Crystal; Space group; Method; Result; experiment
NbYO3; P21; r2SCAN; theoretical direct band gap 1.65 eV; -
TcNb3O10; C2/m; r2SCAN; theoretical direct band gap 0.36 eV; -
LiAgAl2Te4; Pm; HSE06; theoretical direct band gap 1.57 eV; -
wolframite-type MoMgO4; -; HSE06; theoretical direct band gap 3.95 eV; MoMgO4 (C2/m): band gap 4.97 eV (single crystal, optical absorption edge)
ordered Ga0.5Al0.5N; P3m1; HSE06; "theoretical direct band gap 4.21 eV; theoretical band-gap energy (incl. SOC) 4.20 eV"; -
ordered Hg0.5Cd0.5SiP2; I-4; HSE06; theoretical direct band gap 1.99 eV; -
CuFeC2O6; P21/c; r2SCAN+U+rVV10; theoretical direct band gap 0.81 eV; -
SrI2; Pbca; HSE06; theoretical direct band gap 4.87 eV; -